Computed values

SevenNet-0 (machine-learned potential) run on MgHgZnTe3 (Pm) finished: average volume per atom = 33.6 Å3/atom
PBE+U run on monoclinic Sr2Ca2Mn2O7 (#14) finished: average volume per atom = 14.1 Å3/atom
CHGNet 0.3.0 (machine-learned potential) run on trigonal Ga2O3 (#164) (remark: doubtful: it relaxed to a cell whose proportions differ from the given one's by over 8%) finished: average volume per atom = 12.8 Å3/atom [measured: Ga2O3 (C2/m): volume = 10.44 Å³/atom (273 K, diffraction)]
SevenNet-l3i5 (machine-learned potential) run on tetragonal YSi2TaO8 (#119), under uniaxial strain of +1% in the [100] direction finished: average volume per atom = 11.4 Å3/atom
DFT (PBEsol) run on orthorhombic AuGa (#62) finished: average volume per atom = 17.4 Å3/atom [measured: volume = 17.14 Å³/atom (diffraction)]
rev-vdW-DF2 run on CdI2-type SnSe2, under uniaxial strain of -2% in the [1-100] direction finished: average volume per atom = 26.7 Å3/atom [measured: unstrained SnSe2 (P-3m1): volume = 25.73 Å³/atom (diffraction)]
DFT (PBEsol) run on LiInTe2 (P3m1) finished: average volume per atom = 32.0 Å3/atom
DFT (PBEsol) run on monoclinic GeHfO4 (#11) finished: average volume per atom = 17.4 Å3/atom [measured: GeHfO4 (I41/a): volume = 10.34 Å³/atom (diffraction)]